chalcopyrite copper indium telluride
functional: HSEsol
theoretical smallest valence-to-conduction band gap at the same k-point: 0.913 eV
experiment: band gap = 0.95 eV

Sc2Ga2AlN5 [R3m]
functional: PBEsol
theoretical smallest valence-to-conduction band gap at the same k-point: 1.333 eV

S3 Se1 Sn2 [#156]
functional: HSE06@PBE
theoretical smallest valence-to-conduction band gap at the same k-point: 1.743 eV

Ga2 P1 Sb1 [#115]
functional: LDA
theoretical smallest valence-to-conduction band gap at the same k-point: 0.181 eV

Ga3 In1 P4 [#160]
functional: LDA
theoretical smallest valence-to-conduction band gap at the same k-point: 0.948 eV

rock-salt YN [Fm-3m]
functional: PBE0
theoretical smallest valence-to-conduction band gap at the same k-point: 2.260 eV
experiment: smallest direct gap = 1.45 eV (powder, optical absorption edge)

K₂Te (potassium telluride) [#225], shear strain of +2.25% between the [001] and [110] directions
functional: GW (G0W0@PBE)
theoretical smallest valence-to-conduction band gap at the same k-point: 4.016 eV

Al2 Ge1 O7 Si1 [#8]
functional: HSEsol
theoretical smallest valence-to-conduction band gap at the same k-point: 5.583 eV